Calculations on Zn2GeSiN4 (Pc) (+2.25% biaxial strain in the (001) plane) with HSE06@PBE yield a theoretical band gap of 3.8 eV.
With r²SCAN0, we obtain for CaMgCl4 (C2/m) (+2% uniaxial strain along [010], other dimensions held) a theoretical band gap of 7.5 eV.
With PBE0@PBE, we obtain for orthorhombic InGaAlP$_3$ (#44) (+2% biaxial strain in the (001) plane) a theoretical band gap of 2.6 eV.
Calculations on orthorhombic MgCd$_2$SnO$_4$ (#38) with HSE06@PBE yield a theoretical band gap of 1.2 eV.
Experimentally, In0.75Ga0.25P (P63mc) has a band gap of 1.6 eV (nanostructure, 10 K, photoluminescence assigned to band-to-band emission). With r²SCAN, we obtain for In3GaP4 (P3m1) a theoretical band gap of 0.8 eV.
As measured, SnO2 (P42/mnm) has a band gap of 3.8 eV (rutile, powder, UV-vis-NIR diffuse reflectance). With GGA-PBE, we obtain for rutile SnO2 (P42/mnm) (remark: doubtful: the gap is so narrow that the bands may be crossed or inverted) a theoretical band gap of 0.1 eV.
Calculations on orthorhombic La$_3$Si$_2$N$_3$O$_4$ (#71) (+2.25% biaxial strain in the (001) plane, other dimensions held) with vdW-DF-cx yield a theoretical band gap of 1.2 eV.
With GGA-PBEsol, we obtain for orthorhombic MnFePtCo$_5$ (#47) (+2% uniaxial strain along [010], other dimensions held) a theoretical band gap of 0.0 eV.
With LAK, we obtain for MgLa2TiO6 (P21/c) a theoretical band gap of 4.0 eV.
Experiment gives unstrained Ge2SSe (alloy, Pnma) a band gap of 1.38 eV (polarised absorption and photoreflectance). With GW (G0W0@PBE), we obtain for monoclinic Ge$_2$SSe (#11) (+1.5% uniaxial strain along [010]) a theoretical band gap of 1.2 eV.
With HSE06@PBE, we obtain for monoclinic GaAl$_2$B$_2$N$_5$ (#8) (+2% uniaxial strain along [001]) a theoretical band gap of 4.2 eV.
Calculations on cubic Pt$_2$MnGa (#225) (on the lattice of Ni2MnGa) with GGA-PBEsol yield a theoretical band gap of 0.0 eV.
With LAK, we obtain for rhombohedral Rb$_4$Au$_7$Sn$_2$ (#166) a theoretical band gap of 0.0 eV.
Experimentally, ZrO2 (P21/c) at ambient pressure has a band gap of 5.5 eV. With GGA-PBEsol, we obtain for ZrO2 (Pa-3) (at 8 GPa) a theoretical band gap of 3.3 eV.
In the lab, unstrained Si3N4 (P31c) shows an optical gap of 5.6 eV (powder, diffuse reflectance edge). With HSE06@PBE, we obtain for alpha-Si$_3$N$_4$ (+2.4% biaxial strain in the (10-10) plane) a theoretical band gap of 6.0 eV.
In experiments on RuSi (P213), the band gap is 0.31 eV (activated resistivity). Calculations on B20 RuSi with r²SCAN yield a theoretical band gap of 0.3 eV.
Experimentally, MgZnO2 (alloy, P63mc) has a band gap of 4.5 eV (film). With GGA-PBE, we obtain for tetragonal MgZnO$_2$ (#115) (-2.4% biaxial strain in the (110) plane, other dimensions held) a theoretical band gap of 2.1 eV.
With r²SCAN+D3(BJ), we obtain for PbGePAs (R3m) (at 8 GPa) a theoretical band gap of 0.0 eV.
In the lab, unstrained BaSe3 (P-421m) shows a band gap of 1.6 eV (powder, optical absorption edge). Calculations on tetragonal BaSe$_3$ (#113) (+1.5% biaxial strain in the (001) plane) with GGA-PBEsol yield a theoretical band gap of 0.9 eV.
With r²SCAN, we obtain for Ba4PdO6 (R-3c) (+2.4% biaxial strain in the (10-10) plane, other dimensions held) a theoretical band gap of 1.6 eV.
In experiments on unstrained CaMnBi2 (P4/nmm), the band gap is 0 eV (a metal, no gap). Calculations on CaMnBi2 (P4/nmm) (+2.4% biaxial strain in the (100) plane) with DFT-LDA yield a theoretical band gap of 0.0 eV.
With GGA-PBE, we obtain for monoclinic Sc$_4$InAlN$_6$ (#12) (-2% uniaxial strain along [001]) a theoretical band gap of 0.9 eV.
With LAK, we obtain for Pb2SnTiO6 (Pmm2) a theoretical band gap of 3.0 eV.
Calculations on tetragonal Al$_4$P$_2$AsSb (#111) (-2.4% uniaxial strain along [110]) with B3PW91 yield a theoretical band gap of 1.5 eV.